Computed values

According to r²SCAN+U, FeMnO₃ [Ibca, #73] has an atomic volume of 10.5 Å³/atom. At the DFT (r2SCAN) level, CP₂Sr₂Y₂ [R-3m, #166] shows an atomic volume of 27.6 Å³/atom. At the DFT (r2SCAN) level, Co₄Ni₃Pd [Amm2, #38] shows an atomic volume of 11.3 Å³/atom. According to DFT (r2SCAN), Fe₉Si [R-3m, #166] has an atomic volume of 11.5 Å³/atom. According to DFT-PBEsol, CoFe₂Si [Cmcm, #63] has an atomic volume of 10.6 Å³/atom. At the DFT (r2SCAN) level, Co4Sn5 [P2/m] shows an atomic volume of 24.1 Å³/atom. At the DFT (r2SCAN) level, AlSi₆ [R-3m, #166] shows an atomic volume of 20.4 Å³/atom. According to DFT (r2SCAN), SrInN [Cmcm] (no spin) has an atomic volume of 20.1 Å³/atom. At the r²SCAN+U level, Lu₂NiO₅ [C2/m, #12] shows an atomic volume of 11.8 Å³/atom. At the r²SCAN+U level, PdRu2O4 [P-1] shows an atomic volume of 12.0 Å³/atom. At the DFT (r2SCAN) level, N₂SSr₂ [I4₁/amd, #141] shows an atomic volume of 20.2 Å³/atom. According to r²SCAN+rVV10, Mo5NiP2 [Pmmn] has an atomic volume of 14.1 Å³/atom. At the DFT (r2SCAN) level, FeN [P6₃mc, #186] shows an atomic volume of 11.1 Å³/atom. As measured, FeN (F-43m) has a volume of 9.99 Å³/atom (diffraction). According to r²SCAN+D4, As2Se3 [C2/m] has an atomic volume of 24.8 Å³/atom. Experimentally, As2Se3 (P21/c) has a volume of 25.93 Å³/atom (diffraction). At the r²SCAN+U level, NiO₅SrY₂ [C2/c, #15] shows an atomic volume of 13.3 Å³/atom. According to r²SCAN+rVV10, AuSiAs [Cc] has an atomic volume of 20.2 Å³/atom.